[an estimate of Ce³⁺'s light (PBEsol ΔSCF and a learned potential's force constants, scaled to measurement)] K1 Lu1 O2 in R-3m: est. Ce(III) 5d-to-4f transition energy in emission = 2.19 eV
[r²SCAN] C15 N1 Si16 (110) surface in Pm (remark: may be polar): surface energy σ = 2.49 J/m2
[r²SCAN] B1 Be4 Cl3 F8 in Amm2: G = 10 GPa, modulus of elasticity in tension = 25 GPa
[r²SCAN] Li3Zn2Be2Al3S10 in P21, (001) surface: surface energy σ = 0.49 J/m2
[r²SCAN] Be1 C3 Mg1 Si2 in P63/mmc: ρ = 3.09 g/cm³, decomposition energy (negative if stable) = 93 meV per atom, E_coh per atom = 5.52 eV/atom
[r²SCAN] Gd2MgO2Se2 in R-3m: maximum on-site magnetic moment = 6.87 μ_B, magnetisation μ_0M = 0.00 T, energy advantage of parallel spin alignment over the best alternative arrangement = -2.9 meV per magnetic atom
[HSE06] Cd3 In1 Li1 S5 in Pm: computed VBM–CBM gap = 1.96 eV
[HSE06] Al1 Cu1 Li1 Rb1 S5 Sn1 in P2221: V/N = 22.7 Å³ per atom
[HSE06] SnO2 in P321: computed VBM–CBM gap = 2.88 eV; vs measured: SnO2 (phase not stated): band gap 3.5 eV (approximate value, undoped n-type)
[r2SCAN+rVV10] barium zinc tungstate in R-3m: magnetization M = 0.00 μB per atom
[r²SCAN] Ge1 Ni1 O3 in R-3: ρ = 6.21 g/cm³, decomposition energy (negative if stable) = 28 meV per atom, E_coh per atom = 4.98 eV/atom
[r²SCAN] willemite (zinc silicate), (11-20) surface plane: surface energy σ = 1.13 J/m2
[r²SCAN] TmPt9Sb2 in P-3m1: G = 39 GPa, modulus of elasticity in tension = 109 GPa
[r²SCAN] BaHfTi3N5 in Cmcm, (010) surface: surface energy σ = 0.52 J/m2
[r²SCAN] Li14 N13 Zn12 in P1: bulk modulus K = 123 GPa
[r²SCAN] Ni2 Sc3 Zr3 in Pmc21, H interstitial: binding energy of a single interstitial H atom = 0.85 eV, volume occupied by a single inserted H atom = 2.6 Å³, difference in total cell magnetic moment (with minus without one interstitial H atom) = 0.00 μ_B